DFT results

Calculations on FeTiSiO5 (C2/c) with DFT-r2SCAN yield a formation energy per atom of -2.71 eV/atom. Calculations on Rb2HgCl4 (I4/mmm) with DFT-r2SCAN yield a magnetic moment of 0.00 μ_B/atom. With DFT-HSE06, we obtain for WICl2 (Amm2) a calculated E_gap of 2.43 eV. When NaSbF6 (Fm-3m) is measured, the volume is 17.13 Å³/atom (diffraction) and the formation enthalpy is -2060 kJ/mol (298 K). Calculations on sodium hexafluoroantimonate (R-3) (compare: elements) with RPBE yield a V0 (RPBE) of 20.11 Å³ per atom and a RPBE formation energy of -2.448 eV/atom.